1. Ni4Fe5Si3 [Imm2], Imm2 order with 83% unlike pairs: DFT (PBEsol) net spin moment 0.65 μB per atom
2. Al7As4Sb3 [R3]: DFT (PBEsol) elastic tensor component C13 33.69 GPa, elastic tensor component C33 122.7 GPa, elastic tensor component C44 30.40 GPa, Poisson's ratio (Voigt–Reuss–Hill average) 0.270, calculated Vickers hardness (empirical relation) 5.177 GPa, longitudinal wave speed c_L in a polycrystal 5.222 km s⁻¹
3. W2TaSiGe [Pmc21]: r2SCAN meta-GGA density 14.06 g cm⁻³, avg. NN distance r_NN 2.550 Å, lattice parameter along the a axis 3.259 Å, cell length b 13.91 Å, c 6.768 Å, mean distance d_avg of the 6 nearest atoms from the W site 2.599 Å
4. tantalum ditelluride [P-6m2]: r2SCAN+D3(BJ) atomic volume 26.9 Å³/atom; vs lab value: TaTe2 (C2/m): volume 26.32 Å³/atom (diffraction)
5. IrSnSr2O6 [C2/m]: r2SCAN+D3(BJ) density of states N(E) averaged over approximately E_F ± 0.2 eV 0.291 states/eV per atom, electron spin polarization in an energy window around E_F -85.92 %, largest local spin magnetic moment μ_spin 0.525 μB
6. purple plague (AuAl2) [Fm-3m], -2% biaxial strain in the (111) plane: SCAN density of states N(E) averaged over approximately E_F ± 0.2 eV 0.285 states/eV per atom, Fermi-surface average of v_F 11.04 10⁵ m/s, strain-induced change in total energy 10.04 meV atom⁻¹, ⟨σ_∥⟩ (tension positive) -4.484 GPa
7. 2H-MoTe2 [P63/mmc], +4.5% shear strain between [11-20] and [0001]: HSE06 hybrid DFT theoretical VBM–CBM gap 1.16 eV; vs lab value: unstrained MoTe2 (2H, P63/mmc): band gap 1.0 eV (bulk, indirect)
8. LiH3O2 [C2/m]: DFT-LDA effective mass of electrons 0.53 m_0
9. V2OH2F2 [C2/c], +1.2% shear strain between [010] and [001]: r2SCAN+rVV10 (remark: doubtful) effective mass of electrons 4.44 m_0
10. WIn6O12 [R-3]: PET-OMAD-S (machine-learned potential) atomic volume 12.4 Å³/atom; vs lab value: volume 12.19 Å³/atom (diffraction)
11. TiZr2TaN2 [Amm2]: PET-OMat-S (machine-learned potential) (remark: without LO-TO splitting) ω_max(Γ) 558 cm⁻¹
12. C4H12I4N2 [P-1]: HSE06+D3 distance from H to its farthest first-shell neighbor 1.091 Å
13. BiBa2Br [R-3m]: WC orientationally averaged effective hole mass (harmonic average) 0.454 m_0
14. Au2Mg2SrSi2 [R-3m]: DFT (PBEsol) ΔH_f -0.53 eV per atom
15. Ir2Ta [Fd-3m]: HSE06 hybrid DFT (remark: without LO-TO splitting) ω_max(Γ) 292 cm⁻¹
16. ZnSnPb2Te4 [P4/mmm]: PET-MAD-S 1.6 (machine-learned potential) lowest Γ-point phonon frequency excluding acoustic modes (imaginary reported as negative) -100.7 cm⁻¹
17. Ta2SnO6 [C2/c]: vdW-DF theoretical VBM–CBM gap 2.26 eV
18. AgAu2Pb [Cmc21], -1.5% biaxial strain in the (100) plane: DFT (PBEsol) (remark: doubtful) density of states N(E) averaged over approximately E_F ± 0.2 eV 0.386 states/eV per atom, strain-induced change in total energy 0.927 meV atom⁻¹
19. Hf2Sn3S4Se6 [P3m1]: r2SCAN+D3(BJ) orientationally averaged effective hole mass (harmonic average) 0.299 m_0
20. Mn5TiGe2 [P-4m2], at 12 GPa: r2SCAN meta-GGA (remark: doubtful) density of states N(E) averaged over approximately E_F ± 0.2 eV 0.715 states/eV per atom, electron spin polarization in an energy window around E_F 3.65 %, largest local spin magnetic moment μ_spin 1.902 μB
21. Co2IrRu3Ta2 [Pmm2]: r2SCAN meta-GGA ΔH_f -0.25 eV per atom
22. Sr2CrTaO6 [Fm-3m], spins ferromagnetic: LDA+U largest local spin magnetic moment μ_spin 2.760 μB
23. In4Ga2AlAs7 [C2]: HSE12s theoretical VBM–CBM gap 1.03 eV
24. dicalcium silicate [I4/mmm], at 16 GPa: HSE06 hybrid DFT elastic tensor component C33 437.1 GPa, elastic tensor component C44 117.0 GPa, Poisson's ratio (Voigt–Reuss–Hill average) 0.263, longitudinal wave speed c_L in a polycrystal 10.00 km s⁻¹, transverse elastic wave velocity in the polycrystal 5.675 km s⁻¹, θ_D from elastic constants 877.8 K
25. CdMnOS [Pmmn], spins parallel: r2SCAN meta-GGA density of states N(E) averaged over approximately E_F ± 0.4 eV 0.224 states/eV per atom, electron spin polarization in an energy window around E_F 41.99 %, largest local spin magnetic moment μ_spin 3.785 μB
26. Ga3Se2S [P3m1]: PET-OMat-S+D3(BJ) (machine-learned potential) G_H 20.36 GPa, E_Hill 50.52 GPa, elastic tensor component C11 101.4 GPa, elastic tensor component C12 25.55 GPa, elastic tensor component C13 9.81 GPa, elastic tensor component C33 37.69 GPa
27. GaCo8 [I4/mmm]: r2SCAN meta-GGA lattice parameter along the a axis 7.514 Å, c 3.542 Å, density 8.986 g cm⁻³, avg. NN distance r_NN 2.435 Å
28. potassium nickel trichloride [Pm-3m]: HSE06 hybrid DFT (remark: not the ground state; doubtful) theoretical VBM–CBM gap 0.00 eV
29. BiTiBaNaO6 [F-43m], -1% biaxial strain in the (001) plane: HSE06 hybrid DFT strain-induced change in total energy 3.201 meV atom⁻¹, ⟨σ_∥⟩ (tension positive) -3.636 GPa
30. Co3AlSc2 [R-3m], on the lattice of Sc2FeCo3: HSE06 hybrid DFT theoretical VBM–CBM gap 0.00 eV
31. B35 iron germanide, +1.6% uniaxial strain along [11-20]: DFT (PBEsol) atomic volume 14.0 Å³/atom; vs lab value: unstrained FeGe (P213): volume 12.89 Å³/atom (diffraction)
32. Ti2ZrMoO8 [P422]: SCAN net spin moment 0.17 μB per atom